Calculated properties

According to HSE03, the (110) surface of InGaSb2 [I-42d] (8.9 Å film) has an ionization potential of 4.8 eV.
According to MS-PBEl, the neutral point defect V(P) in Ag3PSe4 [P-43n] (32-atom cell, from the pure elements) (remark: doubtful: it includes the strain energy of another functional's geometry) has a formation energy of 2.6 eV.
According to r2SCAN meta-GGA, a (010)-oriented Fe4Co3PtNi2 surface [Amm2] (7.2 Å film) has a magnetic moment of 1.9 μB/atom.
At the HSE06 hybrid DFT level, a (100)-oriented NiAgCu5 surface [I4mm] (3.9 Å film) (remark: doubtful: it includes the strain energy of another functional's geometry) shows a surface energy of 1.3 J/m2.
At the HSE06 hybrid DFT level, the neutral point defect V(Zr) in ZrTiSi [P31m] (27-atom cell) shows a density of states within about 0.4 eV of the Fermi level of 0.512 states/eV per atom.
At the HSE06+D3 level, C3NH5Br [P-1] shows a lattice constant a of 4.586 Å, a lattice constant b of 6.065 Å, a lattice constant c of 8.554 Å, a density of 2.075 g/cm³, a mean distance to the nearest neighbour of 1.212 Å and a mean spacing of the layers of 4.388 Å. When C3NH5Br (P-1) is measured, a = 4.52, b = 6.13, c = 8.88 Å (single crystal, single-crystal X-ray photographs, on the paper's own axes).
At the r2SCAN+D3(BJ) level, the neutral point defect Sn(Pt) (site 1 of 2) in TiSnPt2Se8 [P3m1] (36-atom cell) shows a density of states within about 0.4 eV of the Fermi level of 0.183 states/eV per atom.
According to r2SCAN+rVV10, a two-dimensional structure of arsenic(III) selenide [C2/m] (2 layers) has an ionization potential of 5.3 eV.
According to DFT-LDA, the point defect Te(Br) (3-fold site) in Li2CaBr4 [C2/m] (1 in 20) has a theoretical widest gap near the Fermi level of 3.150 eV and a theoretical gap between filled and empty levels of 0.297 eV.
At the HSE06 hybrid DFT level, a neutral Br interstitial in FeOBr [P2/c] (24-atom cell) (remark: doubtful: the cell, or its vacuum, may be too small for this result) shows a theoretical widest gap near the Fermi level of 0.903 eV, a theoretical gap between filled and empty levels of 0.903 eV and a net spin moment of the cell of 1 μB.
According to r2SCAN meta-GGA, a (010)-oriented HfW2RuO8 surface [Cmm2] (3.4 Å film) has an electron affinity of 6.6 eV.
According to HSE06 hybrid DFT, a (11-20)-oriented Ga3AlN2P2 surface [R3m] (7.0 Å film) has an ionization potential of 5.8 eV.
At the r2SCAN meta-GGA level, the (010) surface of K2BF6 [Cm] (10.4 Å film) shows an ionization potential of 7.0 eV.
According to GGA-PBEsol, Sc3IrO [R-3c] (remark: without LO-TO splitting) has a highest zone-center phonon of 427 cm-1.
According to WC, a (110)-oriented SnSSe surface [F-43m] (9.4 Å film) has an electron affinity of 5.1 eV.
At the r2SCAN meta-GGA level, a neutral O interstitial in NiSO4 [Cmcm] (48-atom cell, from the pure elements) (remark: not the ground state) shows a formation energy of 2.5 eV.
According to r2SCAN meta-GGA, Ba2MgZn3Si4 [P-4m2] has a density of states within about 0.4 eV of the Fermi level of 0.228 states/eV per atom.
At the MACE-MPA-0 (machine-learned potential) level, Mg4La4N4SO3 [Cm] (remark: doubtful: the cell and its end members may not have kept one structure) shows an energy of mixing from MgLaNO and MgLaNS in the Pmc21 structure of 61.76 meV/atom.
According to GGA-PBEsol, the neutral point defect V(Sb) in La2YSb2 [P4/mbm] (30-atom cell) has a density of states within about 0.4 eV of the Fermi level of 1.028 states/eV per atom.
At the SG4 level, Cs2CuBrCl6 [I4/mmm] shows an electron effective mass of 0.36 m_e.
According to GGA-PBEsol, the neutral point defect V(Ta) (next to 1 Nb, 8 Ru, 4 Ta and 1 Ti) in TiTa2Nb3Ru6 [I4mm] (24-atom cell, from the pure elements) has a formation energy of 2.2 eV.
At the GGA-PBEsol level, Am2AsP [P4/mmm] shows a Poisson's ratio (Hill average) of 0.247, a longitudinal speed of sound in a polycrystal of 3.692 km/s, a transverse speed of sound in a polycrystal of 2.139 km/s and an elastic Debye temperature of 246.9 K.
According to HSE06 hybrid DFT, the (100) surface of Cu8Se [I4/mmm] (7.8 Å film) (remark: doubtful: it includes the strain energy of another functional's geometry) has a surface energy of 1.0 J/m2.
At the BLYP level, a neutral Al vacancy (4-fold site) in NbCo2Al3 [P4/mmm] (24-atom cell, from the pure elements) (remark: doubtful: it includes the strain energy of another functional's geometry) shows a formation energy of 2.0 eV.